Calculations on a sheet of GeSSe (-0.8% biaxial strain in its plane) with DFT-r2SCAN yield a calculated smallest direct gap of 1.006 eV.
Calculations on the lanthanum scandium lutetium oxide La2ScLuO6 (P3m1, no. 156) (at the lattice parameters of La2YLuO6) with DFT-PBE yield a calculated smallest direct gap of 3.562 eV.
Calculations on ordered Ga0.5Al0.5Sb (Cm, no. 8) (+3% uniaxial strain parallel to [010]) with HSE06@PBE yield a calculated smallest direct gap of 0.867 eV.
Calculations on Ge2ZrSnO6 (R3m, no. 160) (external pressure of 3 GPa) with HSE06@PBE yield a calculated smallest direct gap of 4.180 eV.
With WC, we obtain for ordered Ga0.25Al0.75N (Pm, no. 6) (+3.6% uniaxial strain parallel to [100]) a calculated smallest direct gap of 3.310 eV. Experimentally, Ga0.25Al0.75N (alloy, wurtzite, P63mc) has a band gap of 5.25 eV (film, 300 K, deep-UV photoluminescence).
Calculations on cubic perovskite CsMgF3 (biaxially strained by +1.6% in the (001) plane) with GW (G₀W₀@PBE) yield a calculated smallest direct gap of 10.34 eV.
Calculations on Ge2ZrTiO6 (R3m, no. 160) (+2.4% uniaxial deformation along [0001], cell otherwise fixed) with DFT-HSE06 yield a calculated smallest direct gap of 3.717 eV.
With HSE06@PBE, we obtain for ordered GaSe0.5S0.5 (P-6m2, no. 187) (-2.4% uniaxial deformation along [1-100], cell otherwise fixed) a calculated smallest direct gap of 2.029 eV.
With PBE+D3, we obtain for ceria (CeO2) (Fm-3m, no. 225) (biaxially strained by -1% in the (001) plane) a calculated smallest direct gap of 2.018 eV. As measured, unstrained CeO2 (cubic fluorite, Fm-3m) has a smallest direct gap of 3.27 eV (powder, UV-vis absorption).
With DFT-HSE06, we obtain for the aluminum molybdenum oxide Al6MoO12 (R-3, no. 148) (shear strain of +2.25% between the [11-20] and [1-100] directions) a calculated smallest direct gap of 3.740 eV.
With GW (G₀W₀@PBE), we obtain for ordered Hf0.5Zr0.5O2 (P-4m2, no. 115) (biaxially strained by +0.5% in the (110) plane) a calculated smallest direct gap of 5.881 eV.
With DFT-HSE06, we obtain for ordered Sn0.25Ge0.125Si0.625 (P-42m, no. 111) a calculated smallest direct gap of 0.891 eV.